GFN1-xTB (tight binding) predicts that ordered AlP$_{0.5}$As$_{0.5}$ (space group P3m1) (+0.75% biaxial strain in the (0001) plane) has a mean atomic volume of 21.7 Å³ per atom. revPBE gives Ru$_2$Ni (space group Fm-3m) a mean atomic volume of 14.9 Å³ per atom. PET-MAD-S 1.6+D3(BJ) (machine-learned potential) predicts that 4H-SiC (space group P6$_3$mc) has a mean atomic volume of 10.2 Å³ per atom. Measurements on SiC (51-layer polytype, R3m) find a volume of 10.34 Å³/atom (diffraction). r²SCAN+D3(BJ) predicts that ordered InTe$_{0.5}$Se$_{0.5}$ (space group P-6m2) (+4.5% biaxial strain in the (0001) plane) has a mean atomic volume of 34.6 Å³ per atom. DFT (PBEsol) gives KLaRuO$_4$ (space group I4mm) a mean atomic volume of 13.2 Å³ per atom. DFT (PBEsol) predicts that LiIrAl$_2$ (space group Fm-3m) has a mean atomic volume of 13.5 Å³ per atom. When it is measured, the volume is 13.54 Å³/atom (diffraction). DFT (PBEsol) gives Cu$_2$MnSiTe$_4$ (space group I-42m) (at 4 GPa) a mean atomic volume of 24.7 Å³ per atom. DFT-LDA gives InBN$_2$ (space group P-6m2) a mean atomic volume of 13.5 Å³ per atom. LAK gives Cd$_6$SSe$_2$Te$_3$ (space group P3m1) a mean atomic volume of 33.2 Å³ per atom. DFT (PBEsol) gives ZnSnN2 (space group R3m) (at 3 GPa) a mean atomic volume of 13.3 Å³ per atom. PET-OMat-S (machine-learned potential) gives BiInO3 (space group R32) a mean atomic volume of 15.1 Å³ per atom. Experiment gives BiInO3 (Pna21) a volume of 13.99 Å³/atom (diffraction). DFT (PBE) predicts that InGaPAs (space group Pmn21) (-2% biaxial strain in the (001) plane) has a mean atomic volume of 24.5 Å³ per atom.